DFT results

We ran DFT (r2SCAN) on tetragonal Cu<sub>3</sub>AsTe<sub>4</sub> [I-42m] (+2% uniaxial strain along [100], other dimensions held) and found that its density of states within about 0.2 eV of the Fermi level is 0.345 states/eV per atom, its energy relative to the unstrained cell is 2.587 meV/atom and its uniaxial stress, positive in tension is 1.505 GPa.
When tetragonal silver aluminum telluride (AgAlTe<sub>2</sub>) [I-42d] (+1.6% biaxial strain in the (110) plane, other dimensions held) is calculated with HISS+SOC, the theoretical smallest direct gap is 2.106 eV. In experiments on unstrained AgAlTe2 (I-42d), the band gap is 2.27 eV (300 K, room-temperature measurement quoted from Tell et al.).
We ran hybrid DFT (HSE06) on trigonal MoSiGe [P3<sub>2</sub>12] and found that its theoretical band gap is 0.49 eV.
When cubic AlLa [Pm-3m] is calculated with vdW-DF-C09 (remark: without LO-TO splitting), the highest zone-center phonon frequency is 196 cm⁻¹.